DFT results

Compound  Symmetry  Functional  Result  observed
monoclinic iron cobalt nickel boride (FeCo2NiB4)  Pm  PET-OMat-S (machine-learned potential)  shear modulus (Hill average) 128.4 GPa; Young's modulus (Hill average) 334.6 GPa  -
PtPdNi2  I4/mmm  EAM (force field)  shear modulus (Hill average) 55.71 GPa; Young's modulus (Hill average) 152.9 GPa; elastic constant C11 250.1 GPa; elastic constant C12 166.5 GPa; elastic constant C13 183.7 GPa; elastic constant C33 229.8 GPa  -
trigonal S1 Se1 Zr1  P-3m1  PBE+D3(BJ)  shear modulus (Hill average) 26.31 GPa; Young's modulus (Hill average) 63.82 GPa; elastic constant C11 118.8 GPa; elastic constant C12 22.41 GPa; elastic constant C13 9.96 GPa; elastic constant C33 47.14 GPa  -
2H-WTe2  P63/mmc  rev-vdW-DF2  shear modulus (Hill average) 33.31 GPa; Young's modulus (Hill average) 78.42 GPa; elastic constant C11 134.2 GPa; elastic constant C12 25.60 GPa; elastic constant C13 11.75 GPa  WTe2 (Pmn21): Young's modulus 149.1 GPa (monolayer)
ScCu2AlO4  P-3m1  DFT (PBEsol)  shear modulus (Hill average) 56.45 GPa; Young's modulus (Hill average) 151.5 GPa; elastic constant C11 230.8 GPa; elastic constant C12 79.19 GPa; elastic constant C13 108.3 GPa  -
trigonal ordered In0.5Al0.5P0.5As0.5  P3m1  PET-MAD-S 1.6+D3(BJ) (machine-learned potential)  shear modulus (Hill average) 33.14 GPa; Young's modulus (Hill average) 85.60 GPa; elastic constant C11 114.6 GPa; elastic constant C12 51.09 GPa; elastic constant C13 35.09 GPa; elastic constant C33 144.1 GPa  -
CsPbSnBr5  Fmmm  MACE-MPA-0 (machine-learned potential)  shear modulus (Hill average) 6.13 GPa; Young's modulus (Hill average) 15.34 GPa; Poisson's ratio (Hill average) 0.251; longitudinal speed of sound in a polycrystal 1.969 km/s; transverse speed of sound in a polycrystal 1.136 km/s; elastic Debye temperature 112.2 K  -
monoclinic iridium platinum ruthenium silicide (Ir2PtRuSi4)  Pm  MACE-MPA-0 (machine-learned potential)  shear modulus (Hill average) 88.49 GPa; Young's modulus (Hill average) 230.9 GPa; Poisson's ratio (Hill average) 0.305; longitudinal speed of sound in a polycrystal 5.278 km/s; transverse speed of sound in a polycrystal 2.796 km/s; elastic Debye temperature 381.2 K  -
hexagonal Sb4 Si3  P6_3/m  PET-OMat-S (machine-learned potential)  shear modulus (Hill average) 9.32 GPa; Young's modulus (Hill average) 25.65 GPa; elastic constant C11 45.09 GPa; elastic constant C12 26.07 GPa; elastic constant C13 29.66 GPa; elastic constant C33 51.19 GPa  -
monoclinic ordered SbSBr0.25I0.75  Pm  PET-OMat-S+D3(BJ) (machine-learned potential)  shear modulus (Hill average) 12.26 GPa; Young's modulus (Hill average) 30.97 GPa; Poisson's ratio (Hill average) 0.263  -
wurtzite AlSb  P6_3mc  TPSS  shear modulus (Hill average) 29.00 GPa; Young's modulus (Hill average) 73.30 GPa; elastic constant C11 94.12 GPa; elastic constant C12 34.63 GPa; elastic constant C13 24.78 GPa  AlSb (F-43m): shear modulus 31.9 GPa; AlSb (zincblende, F-43m): Young's modulus 79.4 GPa (isotropic polycrystal average)
trigonal ordered AlP0.25As0.75  P3m1  PET-OMat-S (machine-learned potential)  shear modulus (Hill average) 41.39 GPa; Young's modulus (Hill average) 103.4 GPa; elastic constant C11 128.7 GPa; elastic constant C12 45.12 GPa; elastic constant C13 31.28 GPa; elastic constant C33 145.2 GPa  -
monoclinic gallium aluminum nitride (Ga5AlN6)  Cm  GFN1-xTB (tight binding)  shear modulus (Hill average) 52.08 GPa; Young's modulus (Hill average) 132.6 GPa; Poisson's ratio (Hill average) 0.274; Vickers hardness (empirical estimate) 7.863 GPa; longitudinal speed of sound in a polycrystal 5.810 km/s; transverse speed of sound in a polycrystal 3.244 km/s  -
monoclinic bismuth iron aluminum oxide (Bi2FeAlO6)  C2/m  MACE-MPA-0 (machine-learned potential)  shear modulus (Hill average) 68.91 GPa; Young's modulus (Hill average) 171.0 GPa; Poisson's ratio (Hill average) 0.241; longitudinal speed of sound in a polycrystal 4.974 km/s; transverse speed of sound in a polycrystal 2.907 km/s; elastic Debye temperature 417.4 K  -
tetragonal Ga3 P1 Sb2  I-4m2  r2SCAN+D3(BJ)-ATM  shear modulus (Hill average) 40.27 GPa; Young's modulus (Hill average) 99.87 GPa; elastic constant C11 125.1 GPa; elastic constant C12 21.79 GPa; elastic constant C13 44.87 GPa  -
trigonal ordered Mg2Ge0.5Si0.5O4  P3m1  SevenNet-l3i5 (machine-learned potential)  shear modulus (Hill average) 59.92 GPa; Young's modulus (Hill average) 152.5 GPa; elastic constant C11 163.5 GPa; elastic constant C12 75.30 GPa; elastic constant C13 60.70 GPa; elastic constant C33 314.8 GPa  -